Calculated properties

Formula  Space group  Theory  Volume [Å³/atom]  expt.
Nb  Im-3m  PBEsol  17.5  volume = 18.56 Å³/atom (diffraction)